Simulation summary

We ran r2SCAN+D4 on Hg3ZnSe4 (space group R3m) (-1% biaxial strain in the (11-20) plane) and found that its volume is 27 Å³ per atom.

When tetragonal NbAu3 (space group P4/nmm) is calculated with r2SCAN+SOC, the volume is 18 Å³ per atom.

When monoclinic ScInAl2N4 (space group P2/m) (+2% (001) biaxial strain) is calculated with optB86b-vdW, the volume is 11 Å³ per atom.

We ran PBEsol+SOC on tetragonal Li4PoTe (space group P4/mmm) and found that its volume is 24 Å³ per atom.

When orthorhombic NH4At (space group Imm2) is calculated with r2SCAN+D3(BJ)-ATM, the volume is 17 Å³ per atom.

When orthorhombic ordered Si0.5Ge0.25Sn0.25 (space group Fmm2) (ε_[001] = +1%, uniaxial) is calculated with PET-OMat-S (machine-learned potential), the volume is 26 Å³ per atom.

We ran HSE06 on cubic Ca6SnPbNF (space group F-43m) and found that its volume is 24 Å³ per atom.

We ran r2SCAN+SOC on hexagonal ordered Sn0.5Ge0.5 (space group P-6m2) (ε_[0001] = -1.5%, uniaxial) and found that its volume is 28 Å³ per atom.

We ran HSE06 on rhombohedral PdAu2Zn2 (space group R-3m) (-1% (0001) biaxial strain) and found that its volume is 16 Å³ per atom.

When YSc2AlN4 (space group Pm) is calculated with r²SCAN, the volume is 14 Å³ per atom.

When rhombohedral La2Ru3Pt (space group R-3m) is calculated with r²SCAN, the volume is 19 Å³ per atom.

When trigonal MoPt2Au2 (space group P-3m1) is calculated with r²SCAN, the volume is 16 Å³ per atom.

We ran r²SCAN on monoclinic MgAs4 (space group P2_1/c) and found that its volume is 23 Å³ per atom. Experiment gives MgAs4 (P41212) a volume of 22.91 Å³/atom (diffraction).

We ran HISS on tetragonal Cd2SnSiAs4 (space group I-4) and found that its volume is 26 Å³ per atom.

We ran LDA on orthorhombic Cs2SnSb2 (space group Ibam) and found that its volume is 44 Å³ per atom.

When orthorhombic Sc4MoWN8 (space group F222) is calculated with r2SCAN+SOC, the volume is 13 Å³ per atom.